## HfZrS2Se2 (P-3m1), +1% strain applied along the [1-100] axis
MACE-MPA-0+D3(BJ) (machine-learned potential) results
volume: 23.6 Å³ per atom

## Al2PAs (P-4m2)
MACE-MPA-0+D3(BJ) (machine-learned potential) results
volume: 21.4 Å³ per atom

## CsCl-type RuSi, +3% equibiaxial strain in (110)
PET-MAD-S 1.6 (machine-learned potential) results
volume: 12.8 Å³ per atom

## ZrSi3C2Ge2 (R3m)
rev-vdW-DF2 results
volume: 15.2 Å³ per atom

## Sc4InN5 (I4/m), +1% equibiaxial strain in (001)
PET-OMat-S+D3(BJ) (machine-learned potential) results
volume: 11.7 Å³ per atom

## HfMoCN (P3m1), -1.5% equibiaxial strain in (0001)
PBEsol results
volume: 10.5 Å³ per atom

## FeCoNi (I4mm), under 12 GPa
PBE results
volume: 10.6 Å³ per atom

## Tm4CoGa6Al6 (Im-3m)
PBE results
volume: 18.2 Å³ per atom

## LaPt3Ga2 (P6/mmm)
MACE-MPA-0 (machine-learned potential) results
volume: 18.6 Å³ per atom

## Pd3Pb2S2 (R-3m)
SevenNet-0 (machine-learned potential) results
volume: 21.6 Å³ per atom

## Pb2SnTiO6 (P4mm), space group Cm before optimization
LDA+U results
volume: 12.9 Å³ per atom

## Ta5WC6 (Cmmm)
PBE results
volume: 11.1 Å³ per atom

## Li2TaNbP2Cl2 (P-6m2)
SevenNet-0 (machine-learned potential) results
volume: 16.2 Å³ per atom

## BaFeCoAs2 (I-4m2), -2% biaxial strain in the (001) plane
PBE results
volume: 19.5 Å³ per atom

## Re2SSe3 (P3m1)
LDA results
volume: 18.0 Å³ per atom

## W2SSe3 (P-6m2)
PBE+D3(BJ) results
volume: 19.2 Å³ per atom

## K2TaNbO6 (P4/mmm)
PBE results
volume: 13.1 Å³ per atom

## half-Heusler ScPdSb (F-43m)
PET-OMAD-S (machine-learned potential) results
volume: 20.8 Å³ per atom

## A15 V3Ga, +1.5% strain applied along the [001] axis
PBE results
volume: 13.8 Å³ per atom

## TaNbC2 (R-3m)
SevenNet-l3i5 (machine-learned potential) results
volume: 11.3 Å³ per atom

## CoAgCu3 (I4mm), +0.8% equibiaxial strain in (001)
PET-OMat-S (machine-learned potential) results
volume: 12.9 Å³ per atom

## RbK3VO4 (P-1)
PBE+U results
volume: 20.0 Å³ per atom

## HfZrV2W2 (Pmma)
PBEsol results
volume: 16.9 Å³ per atom

## Hg2SSe (P3m1)
PBE results
volume: 28.9 Å³ per atom

## Cd4NSbBr2 (I-4m2)
PBEsol results
volume: 23.5 Å³ per atom

## MnAl (Pm-3m)
PET-OMat-S (machine-learned potential) results
volume: 12.7 Å³ per atom

## MgZnO2 (Pm), -1.5% equibiaxial strain in (001)
PBE results
volume: 12.1 Å³ per atom

## CrTaO4 (Cmmm)
MACE-MPA-0 (machine-learned potential) results
volume: 11.3 Å³ per atom

## SnSiGe2 (Pm), +2% strain applied along the [001] axis
PBEsol results
volume: 25.0 Å³ per atom

## cassiterite (SnO2)
PBEsol results
volume: 12.2 Å³ per atom
observed: volume 11.91 Å³/atom (diffraction)

## BaPbTi2O6 (Pmm2), -1% strain applied along the [001] axis
PBEsol results
volume: 12.6 Å³ per atom

## GdN (Fm-3m), -4.5% equibiaxial strain in (001)
PBEsol results
volume: 13.9 Å³ per atom
observed: unstrained GdN (Fm-3m): volume 15.62 Å³/atom (diffraction)